Calculated properties

When rock-salt LiCl (Fm-3m) is calculated with r2SCAN meta-GGA, the bulk modulus is 36 GPa. In the lab, it shows a bulk modulus of 29.8 GPa (rocksalt, 293 K).
We ran revPBE on LiSrAlF6 (P-31c) and found that its bulk modulus is 52 GPa.
When CeSn3 (Pm-3m) is calculated with BLYP, the volume is 28.9 Å³ per atom. Experimentally, it has a volume of 26.14 Å³/atom (diffraction).
We ran SCAN on Zn3P2S8 (P-4n2) and found that its energy of formation is -0.57 eV per atom.
We ran DFT (PBE) on Heusler Co2FeSi and found that its net moment is 1.37 μB per atom. Experimentally, it has a saturation moment per atom of 1.492 μB (L2_1 Heusler, 5 K, SQUID magnetometry).
We ran G₀W₀@r2SCAN on galena (PbS) (Fm-3m) (on the r2SCAN+rVV10 structure) and found that its theoretical band gap is 0.92 eV. When it is measured, the band gap is 0.42 eV (300 K).
When wolframite indium niobate is calculated with PBE+D3, the elastic constant C33 is 269 GPa, the elastic constant C44 is 65.2 GPa and the elastic constant C66 is 52.9 GPa.
When bismuthinite (bismuth sulfide) is calculated with r2SCAN+D3, under hydrostatic pressure, the bulk modulus is 33 GPa. In the lab, it shows a bulk modulus of 36.6 GPa.
We ran HSEsol on rock-salt TmTe (Fm-3m) (4f electrons in the valence) and found that its theoretical least direct gap is 0.58 eV. In experiments on it, the band gap is 0.3 eV (approximate value).
When huntite-type gadolinium iron borate is calculated with r2SCANh, the lattice constant a is 9.547 Å and the lattice constant c is 7.571 Å. Measurements on GdFe3(BO3)4 (R32) find a = 9.52, c = 7.544 Å (trigonal huntite type, single crystal, 293 K, hexagonal setting, single-crystal X-ray diffraction).
When ZnMn2O4 (I41/amd) is calculated with LAK (remark: without LO-TO splitting), the top optical phonon is 671 cm⁻¹. Measurements on it find a highest zone-centre phonon of 679 cm⁻¹ (tetragonal spinel, ceramic, 300 K, micro-Raman scattering).
We ran r2SCAN meta-GGA on 1:2 ordered perovskite barium magnesium tantalate and found that its electronic permittivity is 4.23.
When manganese phosphorus triselenide (R-3) is calculated with rev-vdW-DF2, the volume is 23.0 Å³ per atom.
When strontium yttrium niobate (P21/c) is calculated with PBE+D3 (remark: of the electrons alone, at long wavelengths), the refractive index is 2.14 and the birefringence is 0.0124.
When mercuric sulfate (Pmn21) is calculated with rev-vdW-DF2, the lattice constant a is 6.628 Å, the lattice constant b is 4.828 Å and the lattice constant c is 4.887 Å. Measurements on it find a = 6.581, b = 4.785, c = 4.821 Å (diffraction, on the paper's own axes).
We ran HSE06 hybrid DFT on antifluorite Mg2Ge (Fm-3m) and found that its lattice constant a is 6.383 Å. In the lab, it shows a = 6.38 Å (antifluorite, 298 K).